{"formula": "dhcp Co", "case": "(0001) slab, 10.1 Å film", "xc": "GGA-PBE", "surface energy per unit area [J/m2]": 2.12, "measured": "Co (phase not stated): mean surface energy = 1.95 J/m² (at melting point)"}
{"formula": "C2MoTi", "sg": "R-3m, no. 166", "case": "neutral titanium-on-molybdenum antisite defect, 28-atom cell, from the pure elements", "xc": "PET-OMat-S (machine-learned potential)", "formation enthalpy [eV]": -1.89}
{"formula": "AuGaIn", "sg": "F-43m, no. 216", "case": "indium-site aluminum, 1 in 8", "xc": "GGA-PBEsol", "substitution energy [eV]": -0.31}
{"formula": "Ba2O9SrTi3", "sg": "Cmmm, no. 65", "xc": "MACE-MPA-0 (machine-learned potential)", "V/N [Å³/atom]": 12.8}
{"formula": "AsCuSiZr", "sg": "P4/nmm, no. 129", "case": "(100) slab, 7.3 Å film", "xc": "GGA-PBE", "electron work function [eV]": 4.52}
{"formula": "Ge2SeSnTe2", "sg": "P3m1, no. 156", "case": "neutral germanium vacancy (next to 3 Se and 3 Te), 24-atom cell", "xc": "DFT-LDA", "calculated widest band gap in the vicinity of the Fermi level [eV]": 0.542, "calculated HOMO-LUMO energy gap ΔEHL [eV]": 0.000}
{"formula": "rock-salt ScC", "sg": "Fm-3m", "case": "(001) surface, 13.9 Å film", "xc": "r²SCAN", "calculated Eg [eV]": 0.00, "measured": "bulk ScC (Fm-3m): band gap = 0 eV (a metal, no gap)"}
{"formula": "wurtzite SZn", "xc": "GGA-PBEsol", "V/N [Å³/atom]": 19.2, "measured": "volume = 19.81 Å³/atom (diffraction)"}
{"formula": "BiCaFZn", "sg": "P4/nmm, no. 129", "xc": "PBEsol+D3(BJ)", "remark": "doubtful: it includes the strain energy of another functional's geometry", "formation energy from the elements [eV/atom]": -1.62}
{"formula": "Al3As2P", "sg": "I-4m2, no. 119", "xc": "HSE06@PBE", "calculated widest band gap in the vicinity of the Fermi level [eV]": 2.108, "calculated HOMO-LUMO energy gap ΔEHL [eV]": 2.108}
{"formula": "cubic SrHfO3", "sg": "Pm-3m", "xc": "GGA-PBE", "ε∞ (isotropic average)": 4.360, "directionally averaged long-wavelength refractive index": 2.088, "extraordinary minus ordinary refractive index": 0.000}
{"formula": "BiSbSeTe2", "sg": "R3m, no. 160", "case": "two-dimensional (2D) nanosheet, 1 layer", "xc": "DFT-LDA", "remark": "doubtful", "valence band maximum below the vacuum level [eV]": 5.15}
{"formula": "CoAgCu", "sg": "I4mm", "case": "(110) surface, 9.2 Å film", "xc": "EAM (force field)", "surface energy per unit area [J/m2]": 1.35}
{"formula": "C2Ti3W", "sg": "Ima2, no. 46", "case": "neutral titanium vacancy (site 2 of 2), 24-atom cell", "xc": "r²SCAN", "mean radial displacement of the defect's first coordination shell (positive outward) [angstrom]": -0.001, "maximum atomic displacement in the host lattice [angstrom]": 0.110}
{"formula": "GaLi2PTe", "case": "(110) surface slab, about 10 Å thick (on the ordered crystal's own axes), with Ag for the outermost Li", "xc": "revPBE", "DOS near EF (about ±0.2 eV) [states/eV per atom]": 0.284}
{"formula": "S3SeTeZn5", "sg": "Imm2, no. 44", "case": "(100) slab, 7.9 Å film", "xc": "DFT-LDA", "EA [eV]": 3.77}